{"compound": "tetragonal Mn8AlSi7N16", "space_group": "P-4, tetragonal", "method": "r2SCAN meta-GGA", "maximum local magnetic moment [μ_B]": 3.78, "Js [T]": 0.00, "unsigned degree of spin polarisation at EF [%]": 0.00, "ferromagnetic stabilization energy relative to the lowest competing magnetic order [meV per magnetic atom]": -319}
{"compound": "cubic copper(I) phosphide (Cu3P)", "space_group": "I-43d, cubic", "system": "(1 0 0) surface plane", "measured": "Cu3P (P63cm): work function = 5.2 eV (photoelectron yield spectroscopy)", "method": "r2SCAN meta-GGA", "electron work function [eV]": 5.01}
{"compound": "trigonal Co3RuPd2", "space_group": "P-3m1, trigonal", "method": "r2SCAN meta-GGA", "heat of formation [eV atom⁻¹]": 0.09}
{"compound": "rhombohedral Ca3Ga2As2S2", "space_group": "R-3m, rhombohedral", "system": "neutral S vacancy (V_S), S-rich growth conditions", "method": "r2SCAN meta-GGA", "ΔEf [eV]": 5.33}
{"compound": "ThN2", "space_group": "C2/c", "method": "r2SCAN meta-GGA", "net magnetic moment μ [Bohr magnetons per atom]": 0.00}
{"compound": "LaRhGe3", "space_group": "Pm-3n", "method": "r2SCAN meta-GGA", "heat of formation [eV atom⁻¹]": -0.69}
{"compound": "(0001) 1T-silicon ditelluride surface", "system": "slab: large", "method": "r2SCAN meta-GGA", "H adsorption energy (r2SCAN) [eV]": 0.60, "ΔE_ads(OOH) at the r²SCAN level [eV]": 4.83, "r2SCAN adsorption energy of H relative to that of OOH [eV]": -4.22}
{"compound": "(1 1 0) monoclinic Mn2Ga9 surface", "space_group": "P21/c, monoclinic", "method": "r2SCAN meta-GGA", "surface energy [J m-2]": 0.75}
{"compound": "LiBa2YH4O2", "space_group": "I4/mmm", "method": "r2SCAN meta-GGA", "mean atomic volume [Å^3/atom]": 14.9}
{"compound": "monoclinic MnIn22SiAs8Se24", "space_group": "Cm, monoclinic", "method": "r2SCAN+rVV10", "heat of formation [eV atom⁻¹]": -0.55}
{"compound": "orthorhombic HfTa2O7", "space_group": "Ima2, orthorhombic", "method": "r2SCAN meta-GGA", "modulus of elasticity in shear [GPa]": 70, "Young's modulus E [GPa]": 184}
{"compound": "monoclinic AgPd3S4", "space_group": "P2/m, monoclinic", "method": "r2SCAN meta-GGA", "decomposition energy ΔEd (compound minus competing phases) [meV per atom]": 26, "electronic DOS g(EF) [per eV per atom]": 0.28}
{"compound": "monoclinic Mo2Zn", "space_group": "P21/m, monoclinic", "method": "r2SCAN meta-GGA", "heat of formation [eV atom⁻¹]": 0.05}
{"compound": "monoclinic La6Bi8O21", "space_group": "C2/m, monoclinic", "method": "r2SCAN meta-GGA", "heat of formation [eV atom⁻¹]": -2.34}
{"compound": "(0001) trigonal Ni10Cu8O surface", "space_group": "P-3m1, trigonal", "system": "slab: large", "method": "learned potential, on a structure that it relaxed and DFT didn't", "E_ads(O) from an ML potential on its own relaxed geometry without DFT relaxation [eV]": 2.46, "OH adsorption energy from a machine learning potential (structure relaxed with that potential, not DFT) [eV]": 0.65, "MLIP adsorption energy of O relative to that of OH (MLIP-relaxed structure, no DFT relaxation) [eV]": 1.80}
{"compound": "monoclinic PbCu16Si7O24", "space_group": "Pm, monoclinic", "method": "B3LYP", "computed E_gap [eV]": 1.63}
{"compound": "monoclinic ordered Na0.5Li0.5AlO2", "space_group": "P2/m, monoclinic", "method": "a fit to the RPA's screening (on r2SCAN's bands)", "screening wavenumber [Å⁻¹]": 1.46}
{"compound": "CsBiO3", "space_group": "P63/mmc", "method": "HSE06 hybrid DFT", "computed minimum direct band gap [eV]": 2.80, "computed band gap in the presence of spin-orbit coupling [eV]": 2.81}
{"compound": "rhombohedral calcium hafnate (CaHfO3)", "space_group": "R-3, rhombohedral", "system": "(0001) surface plane", "method": "the study of adsorption in HSE06 (starting from r2SCAN's structures)", "F adsorption energy (HSE06) [eV]": 1.77}
{"compound": "(11-20) trigonal RuIrZn6 surface", "space_group": "P-3m1, trigonal", "method": "r2SCAN meta-GGA", "surface energy [J m-2]": 1.28}
{"compound": "orthorhombic BaSrYAlO5", "space_group": "Ima2, orthorhombic", "method": "PBEsol, at the ground state's structure", "estimated energy separation from the Ce³⁺ 5d state to the conduction band minimum [eV]": 0.88}
{"compound": "zincblende Ge0.5Si0.5", "measured": "Ge0.5Si0.5 (alloy, amorphous): optical gap = 1.43 eV (film, hydrogenated a-Si,Ge:H, about 50 at.% Ge, magnetron sputtered, Tauc plot)", "method": "G0W0 with spin-orbit coupling", "computed E_gap [eV]": 1.19}
{"compound": "ilmenite sodium bismuthate", "measured": "volume = 14.30 Å³/atom (diffraction)", "method": "HSE06 hybrid DFT", "mean atomic volume [Å^3/atom]": 14.4}
{"compound": "BaLa9Ge2S8", "space_group": "P4/nmm", "method": "r2SCAN meta-GGA", "net magnetic moment μ [Bohr magnetons per atom]": 0.00}